Simulation summary

* ordered W$_{0.5}$Mo$_{0.5}$AsI, 2D slab: optB88-vdW density of states within about 0.4 eV of the Fermi level 0.460 states/eV per atom
* ordered In$_{0.5}$Ga$_{0.5}$As (No. 156), neutral As-on-In antisite, relative to the pure elements, supercell of 36 atoms: PBE+D3 (remark: doubtful: it includes the strain energy of another functional's geometry) formation energy 1.27 eV
* Sb$_{2}$Te$_{3}$ (No. 166), 2D slab, 2 ML: HSE06 ionization energy 4.83 eV
* In2GaP3 (P3m1), neutral Ga vacancy, under +0.5% of biaxial strain in the (0001) plane ({111} on the underlying cubic axes), 24-atom cell, from the pure elements: PBE (remark: doubtful: it includes the strain energy of another functional's geometry) formation energy 3.78 eV
* Pd6Ge2Si (P-62m): PBE formation energy -0.60 eV per atom
* ordered W$_{0.5}$Mo$_{0.5}$Se$_{2}$ (No. 51), 2D slab, 4 ML: LDA theoretical band gap 0.85 eV; vs experimental value: W0.5Mo0.5Se2 (monolayer, P63/mmc): optical gap = 1.57 eV (monolayer, 300 K, photoluminescence)
* hcp In, (0001) surface plane, film 7.9 angstroms in thickness: PBEsol surface energy 0.41 J/m²; vs experimental value: In (phase not stated): mean surface energy = 0.674 J/m² (high temperature, printed temperature unit doubtful)
* WPt (No. 51), (001) surface plane, film 19.9 angstroms in thickness: PBE surface energy 2.22 J/m²
* Ir3Pt (P63/mmc), (0001) surface, 4.5 Å film: r²SCAN work function 5.49 eV
* ZrPtSi2 (Pmn21): PBEsol formation energy -0.80 eV per atom
* Co$_{3}$NiSi$_{8}$ (No. 47), Zn dopant on a Co site (site 2 of 2), sublattice concentration 1/6: MACE-MPA-0 (machine-learned potential) substitution energy 3.40 eV
* ordered In$_{0.8}$Al$_{0.2}$P$_{0.6}$Sb$_{0.4}$ (No. 8): HSE06 theoretical gap between filled and empty levels 0.103 eV
* AlH$_{3}$ (No. 167), (11$\bar{2}$0) surface plane, film 11.0 angstroms in thickness: r²SCAN (remark: doubtful: it includes the strain energy of another functional's geometry) surface energy 0.71 J/m²
* GeSb$_{2}$SeTe$_{3}$ (No. 160), 2D slab, 1-layer slab: rev-vdW-DF2 (remark: doubtful) electron affinity 5.04 eV
* FeSi-type RuSi (No. 198), Al dopant on a Si site, sublattice concentration 1/16: PBE theoretical widest gap near the Fermi level 0.215 eV, theoretical gap between filled and empty levels 0.000 eV; vs experimental value: undoped RuSi (P213): band gap = 0.26 eV (electrical transport)
* 2H-NbSe$_{2}$: rev-vdW-DF2 theoretical band gap 0.00 eV; vs experimental value: band gap = 0 eV (a metal, no gap)
* ferroelectric LiTaO$_{3}$ (No. 161), W dopant on a Ta site, sublattice concentration 1/8: PBE (remark: doubtful) net spin moment of the cell 0.333 μB, largest spin moment on one atom 0.108 μB
* ZrSnH$_{3}$ (No. 63): PBEsol (remark: doubtful: it includes the strain energy of another functional's geometry) formation energy -0.29 eV per atom
* CsCl-type AuMg, (110) surface plane, film 9.2 angstroms in thickness: LDA (remark: doubtful: it includes the strain energy of another functional's geometry) surface energy 1.05 J/m²
* W5S6Se4 (Cm), sheet, 1 layer: LDA electron affinity 4.00 eV
* hexagonal InGaO$_{3}$, Zn dopant on an In site, sublattice concentration 1/6: LDA lattice constant a 3.281 Å, lattice constant c 11.90 Å, mean distance from the doped site to its 6 nearest neighbours 2.085 Å, change in volume per atom -1.526 %
* nisbite (NiSb$_{2}$): PBE density of states within about 0.2 eV of the Fermi level 0.428 states/eV per atom
* ordered GaP$_{0.4}$As$_{0.6}$ (No. 44): HSE06@PBE theoretical band gap 1.81 eV; vs experimental value: GaP0.4As0.6 (alloy, F-43m): band gap = 1.91 eV (300 K)
* ordered In$_{0.4}$Ga$_{0.4}$Al$_{0.2}$As (No. 8): PET-OMat-S (machine-learned potential) lowest optical phonon at the zone centre (negative if imaginary) 46.70 cm⁻¹